First-principles data

| crystal | space group | theory | result | observed |
|---|---|---|---|---|
| GaN | - | Boltzmann equation in r²SCAN | share of the lattice thermal conductivity that is tunnelling between modes at 300 K by the Boltzmann equation in r2SCAN 0.02 %; ratio of the best direction's lattice thermal conductivity to the worst's at 300 K by the Boltzmann equation in r2SCAN 1.01; lattice thermal conductivity in r2SCAN at 300 K in the worst direction 229.96 W/(m K); mean width of the phonons, as a share of their frequency, at 300 K by the Boltzmann equation in r2SCAN 0.17 %; mean lattice thermal conductivity at 300 K by the Boltzmann equation in r2SCAN 230.54 W/(m K) | thermal conductivity 220 W/(m K) (wurtzite, 300 K) |
| SnS<sub>2</sub> | R-3m | Boltzmann equation in r²SCAN+rVV10 | share of the lattice thermal conductivity that is tunnelling between modes at 300 K by the Boltzmann equation in r2SCAN 1.31 %; mean width of the phonons, as a share of their frequency, at 300 K by the Boltzmann equation in r2SCAN 1.88 %; mean lattice thermal conductivity in r2SCAN with dispersion forces at 300 K 10.2 W/(m K) | SnS2 (P-3m1): thermal conductivity 3.45 W/(m K) (nanostructure, 16 nm, in the basal plane, 295 K, microfabricated thermoelectric measurement platform) |
| MgO | - | Boltzmann equation in r²SCAN | share of the lattice thermal conductivity that is tunnelling between modes at 300 K by the Boltzmann equation in r2SCAN 0.40 %; ratio of the best direction's lattice thermal conductivity to the worst's at 300 K by the Boltzmann equation in r2SCAN 1.00; lattice thermal conductivity in its worst direction at 300 K by the Boltzmann equation in r2SCAN 58.15 W/(m K); mean width of the phonons, as a share of their frequency, at 300 K by the Boltzmann equation in r2SCAN 0.72 %; mean lattice thermal conductivity at 300 K by the Boltzmann equation in r2SCAN 58.15 W/(m K); mean lattice thermal conductivity in r2SCAN at 300 K in grains of 20 nm 20.04 W/(m K) | thermal conductivity 52 W/(m K) (300 K, handbook value) |
| GdSnTe | P4/nmm | Boltzmann equation in r²SCAN+rVV10 | share of the lattice thermal conductivity that is tunnelling between modes at 300 K by the Boltzmann equation in r2SCAN 3.00 %; mean width of the phonons, as a share of their frequency, at 300 K by the Boltzmann equation in r2SCAN 1.20 % | - |